DFT results

When GeSiC2 (space group P-6m2, no. 187) is calculated with LDA, the cell volume per atom is 14.4 Å^3/atom. We ran CHGNet 0.3.0 (machine-learned potential) on stishovite (SiO2) (space group P42/mnm) (+4.5% uniaxial strain along [110]) and found that its cell volume per atom is 8.3 Å^3/atom. Experimentally, unstrained SiO2 (P42/mnm) has a volume of 7.79 Å³/atom (diffraction). When SnSi5C6 (space group P3m1, no. 156) (uniaxial ε_[0001] = -4.5%, ε_⊥ = 0) is calculated with PBEsol, the strain energy E_s is 37.57 meV per atom and the σ_uniaxial (tensile > 0) is -24.51 GPa. When ZnCdLi2P2 (space group R3m, no. 160) is calculated with PBEsol, the a-axis length is 4.144 Å, the c is 20.36 Å, the ρ is 4.173 g/cm3, the mean NN distance is 2.487 Å, the minimum distance from P to its nearest neighbors is 2.435 Å and the first-shell P bond distance (max.) is 2.681 Å. When MgCu2-type V2Zr (biaxial ε_∥ = -2.4%, (001) plane) is calculated with LDA+SOC, the D(E) averaged from about 0.2 eV below to about 0.2 eV above E_F is 1.924 states/eV per atom. We ran PBEsol on HfAl2SnO6 (space group P4/mmm, no. 123) (remark: doubtful: it includes the strain energy of another functional's geometry) and found that its E_form is -2.59 eV atom⁻¹. When trigonal selenium (space group P3121, no. 152) is calculated with PBE+D3+SOC (remark: doubtful: it relaxed to a cell whose proportions differ from the given one's by over 8%), the cell volume per atom is 26.0 Å^3/atom. In the lab, it shows a volume of 27.10 Å³/atom (diffraction). When K4AgAuP2 (space group C2/m) (C2/m order with 33% unlike pairs) is calculated with PBEsol, the ρ is 3.984 g/cm3, the mean NN distance is 2.855 Å, the a-axis length is 14.06 Å, the cell parameter along the b axis is 9.728 Å, the c is 9.619 Å and the lattice parameter β (conventional cell) is 96.18 degrees. When GeSi5N8 (space group Pm, no. 6) (biaxial ε_∥ = -2%, (001) plane) is calculated with PBEsol, the electron effective mass is 0.79 m_0. We ran PBEsol on Nb6CN2 (space group P-31m) (P-31m order with 33% unlike pairs) and found that its cell volume per atom is 13.3 Å^3/atom. We ran r²SCAN0 on Ga2AlInO6 (space group Cm, no. 8) and found that its theoretical bandgap is 4.84 eV. When AlBi3O6 (space group R3, no. 146) is calculated with SevenNet-l3i5 (machine-learned potential), the Hill shear modulus is 14.89 GPa, the Young's modulus (Voigt–Reuss–Hill average) is 42.43 GPa, the C11 is 162.7 GPa, the C12 is 129.7 GPa, the C13 is 61.59 GPa and the C33 is 92.57 GPa. When SnTiSr2O6 (space group P4/m, no. 83) (biaxial ε_∥ = -2.25%, (110) plane) is calculated with PET-OMat-S (machine-learned potential), the strain energy E_s is 14.11 meV per atom and the average of the two in-plane principal stresses (tension taken as positive) is -8.021 GPa. When AlScLa2O6 (space group P4/mmm, no. 123) is calculated with r²SCAN, the cell volume per atom is 12.1 Å^3/atom. When zirconium mononitride (space group P63/mmc, no. 194) (biaxial ε_∥ = -1.5%, (0001) plane) is calculated with PBE, the cell volume per atom is 11.9 Å^3/atom. In experiments on unstrained ZrN (Fm-3m), the volume is 11.99 Å³/atom (diffraction). When LaAlLu2O6 (space group Amm2) is calculated with PBE, the cell volume per atom is 13.1 Å^3/atom.